DFT results

GeIn4STe6 (P-3m1), on the lattice of GeAs4STe6 by rVV10 -> computed band-gap energy 0.00 eV
GeBi₂Te₄ (No. 166) by r²SCAN+rVV10 (remark: without LO-TO splitting) -> highest Γ-point phonon frequency 153 cm^-1; vs lab value: highest zone-centre phonon 152 cm⁻¹ (single crystal, 300 K, Raman scattering)
AlNbO₄ (aluminum niobate) (No. 18) by DD-r²SCANH -> computed band-gap energy 4.41 eV
tantalum manganese sulfide (Ta₃MnS₈) (No. 166) by r²SCAN+rVV10 -> ΔE_f -1.17 eV atom⁻¹
Ru4NiPdAl4 (Amm2), -1.5% uniaxial strain along [001], other dimensions held by rev-vdW-DF2 -> electronic density of states near the Fermi level (within about 0.2 eV) 1.040 states/eV per atom
osmium palladium phosphide (OsPdP) (No. 216) by r²SCAN-L -> ΔE_f -0.16 eV atom⁻¹
zirconium ruthenium nitride (ZrRu₂N₃) (No. 123) by WC -> net spin moment 0.09 Bohr magnetons per atom
RbSrH₂F (No. 123), fixed RbCaH₂F cell by WC -> computed band-gap energy 2.01 eV
rhombohedral Al4C3 (R-3m), +1.8% shear strain between [0001] and [11-20] by PBEsol (remark: without LO-TO splitting) -> highest Γ-point phonon frequency 857 cm^-1; vs lab value: unstrained Al4C3 (R-3m): highest zone-centre phonon 864.4 cm⁻¹ (powder, Raman)
La-Ni-Ag compound LaNi₃Ag₂ (No. 65) by MACE-MPA-0 (machine-learned potential) -> lowest optical phonon frequency at Γ (imaginary shown as negative) 49.84 cm^-1
Sb3Se2 (R-3m) by r2SCAN -> mean atomic volume 28.5 Å3/atom
Ca3SnSe4 (P4/mmm), -1.6% biaxial strain in the (001) plane by HSE06 -> mean atomic volume 25.9 Å3/atom
CaB₂C₂ (No. 58) by LDA -> elastic Debye temperature θ_D 961.2 K
AgAlS₂ (silver aluminum sulfide) (No. 115), at 1.5 gigapascals by r²SCANh -> computed E_g^dir 2.828 eV; vs lab value: AgAlS2 (chalcopyrite, I-42d) at ambient pressure: band gap 3.13 eV
magnesium bismuth oxide (MgBi₄O₈) (No. 2), (001) in-plane biaxial strain of +1% by r2SCAN -> mean atomic volume 15.4 Å3/atom
TiMoPtCu (Pmmm) by PBEsol -> Voigt-Reuss-Hill Poisson ratio ν_VRH 0.330, longitudinal wave velocity of the polycrystalline aggregate 5.296 km s⁻¹, polycrystalline shear wave velocity 2.666 km s⁻¹, elastic Debye temperature θ_D 368.3 K
Cu3Au-type Ni₃Sn by HISS (remark: without LO-TO splitting) -> highest Γ-point phonon frequency 264 cm^-1
SrPb5Te6 (C2/m) by PET-OMat-S (machine-learned potential) -> ΔE_f -0.63 eV atom⁻¹
Au₂HgGeTe₄ (No. 121), ε_[100] = +1%, uniaxial by HSE06 -> E_strained − E_unstrained 0.302 meV/atom, σ_uniaxial (tensile > 0) 0.315 GPa
Rb-Ca-Mg-Bi compound Rb₂CaMgBi₂ (No. 115) by HSE06 -> computed E_g^dir 1.113 eV, directionally averaged hole effective mass (harmonic mean) 0.682 m_0
V-Mo-Al compound V₄MoAl (No. 123), at 4 gigapascals by HSE06 -> computed band-gap energy 0.00 eV
AlGaAsSb (No. 160) by PET-OMAD-S (machine-learned potential) -> single-crystal elastic constant C44 28.83 GPa, Voigt-Reuss-Hill Poisson ratio ν_VRH 0.261, empirically estimated Vickers hardness 4.679 GPa, longitudinal wave velocity of the polycrystalline aggregate 4.515 km s⁻¹, polycrystalline shear wave velocity 2.568 km s⁻¹, elastic Debye temperature θ_D 287.2 K
Au-Ag-Zn compound AuAg₂Zn (No. 119) by WC -> electronic density of states near the Fermi level (within about 0.2 eV) 0.269 states/eV per atom, average v_F 13.23 10⁵ m/s
Sc2In2YN5 (C2/m) by r2SCAN -> ⟨d_NN⟩ (Y site, 6-fold coordination) 2.369 Å